First-principles data

## Pt6CrTa in P-6m2
MACE-MPA-0 (machine-learned potential) results
bulk modulus: 245 GPa

## Sn2Hf3S3Se7 in P3m1
r2SCAN+rVV10 results
electron effective mass: 0.45 m_e

## Rh4La3Ge4 in Immm
r2SCAN results
computed band gap: 0.00 eV

## IrV3TiZr in R3m
HSE06 results
volume: 15.5 Å³/atom

## Rb2GeBr3Cl2I in Cm, Cm atomic arrangement with 60% mixed pairs
r2SCAN results
onset of strong absorption (10 per μm): 5.233 eV
reflectance at 589 nm: 11.65 %
refractive index at 589 nm: 1.964
extinction coefficient at 589 nm: 0.327
refractive index at 193 nm: 2.176
extinction coefficient at 193 nm: 0.588

## Co4Ag in I4/m, at the lattice parameters of RhCo4
PBEsol results
remark: doubtful
density of states within about 0.2 eV of the Fermi level: 0.927 states/eV per atom
spin polarisation near the Fermi level: -67.21 %

## Cu2USi2 in I4/mmm
r2SCAN results
volume: 15.8 Å³/atom
experiment: volume 15.75 Å³/atom (diffraction)

## ordered Ba0.5Sr0.5ZrO3 in Imm2
r2SCAN results
lattice constant a: 5.893 Å
lattice constant b: 8.291 Å
lattice constant c: 5.906 Å
density: 5.794 g/cm³
mean distance to the nearest neighbour: 2.205 Å

## C4H4N8 in P2_1/c, at a pressure of 6 GPa
HSE06+D3(BJ) results
remark: doubtful
hole mass (harmonic mean over directions): 2.119 m_e

## Sc3As4 in I-43d, at the lattice parameters of U3As4
BLYP results
density of states within about 0.4 eV of the Fermi level: 0.714 states/eV per atom

## ordered CdBe3S2.5Te1.5 in P3m1
PET-MAD-S 1.6 (machine-learned potential) results
volume: 19.9 Å³/atom

## WHg3N4 in I-42m
MACE-MPA-0 (machine-learned potential) results
bulk modulus: 104 GPa

## Sn3Zn3TaZr2Mg3 in P-1, P-1 atomic arrangement with 44% mixed pairs
r2SCAN results
volume: 19.0 Å³/atom

## N in P-1
PBEsol+D3 results
computed band gap: 6.70 eV
experiment: N2 (Pa-3): optical gap 8.5 eV (film, 6 K, VUV absorption)

## LaTiNi2Ge2 in P-3m1
r2SCAN results
density of states within about 0.2 eV of the Fermi level: 0.589 states/eV per atom

## Pt5CrP in P4/mmm
OFR2 results
magnetic moment: 0.47 μB/atom

## Zr4Ir3RhPt4Zn4 in P-43m
r2SCAN results
volume: 16.1 Å³/atom

## SnTi2Ca2O8 in C2/m, +3% [001] uniaxial strain
r2SCAN+D3(BJ)-ATM results
energy relative to the unstrained cell: 7.025 meV/atom
uniaxial stress, positive in tension: 5.948 GPa

## CO2 (carbon dioxide) in Pnma, input geometry: Pna21, No. 33
rVV10 results
computed band gap: 6.29 eV

## full-Heusler Ru2TiSi
TM results
volume: 13.2 Å³/atom

## CsCl-type iron monoaluminide, +4.5% shear, axes [001] and [110]
MN15-L results
density of states within about 0.2 eV of the Fermi level: 1.095 states/eV per atom
mean Fermi velocity: 3.308 10⁵ m/s
spin polarisation near the Fermi level: -77.27 %
largest spin moment on one atom: 2.415 μB
experiment: unstrained FeAl (Pm-3m): ordered moment 0 μB (for Fe)

## Sc2TeS in P4/mmm, on the lattice of Sc2TeSe
HSE06 results
density of states within about 0.2 eV of the Fermi level: 0.515 states/eV per atom
mean Fermi velocity: 7.205 10⁵ m/s

## ZnInCo2Ir2Hf2 in P-4m2
PBEsol results
computed band gap: 0.00 eV

## Rh10SnGe5 in Pm, +3% biaxial strain in the (001) plane, other dimensions held
r2SCAN results
computed band gap: 0.00 eV

## ordered K0.5Li0.5NbSe3 in R3
SevenNet-0 (machine-learned potential) results
formation energy: -0.90 eV/atom

## MgCa5Se6 in P-62m
HSE06 results
lattice constant a: 8.541 Å
lattice constant c: 5.853 Å
density: 3.137 g/cm³
mean distance to the nearest neighbour: 2.787 Å

## Fe3Pd3Pt2Ni2 in Pm
PBEsol results
mean distance from the Pd site to its first shell of neighbours: 2.709 Å

## ordered KTa0.75Nb0.25O3 in Im-3m
LDA results
electron effective mass: 0.38 m_e

## Ni3PdPt4Sn4 in Cm
PBEsol results
volume: 16.0 Å³/atom

## Pd2FeTi in I4/mmm
PBEsol results
volume: 13.9 Å³/atom

## Si2H8NO2P in P2_1/c
PBEsol+D3(BJ) results
remark: doubtful: it includes the strain energy of another functional's geometry
formation energy: -0.53 eV/atom

## La2GeCl2 in R-3m, +2.4% biaxial strain in the (0001) plane, other dimensions held
HSE06+D3 results
mean distance to the nearest neighbour: 3.002 Å
shortest distance from La to its first shell of neighbours: 2.982 Å
longest distance from La to its first shell of neighbours: 3.081 Å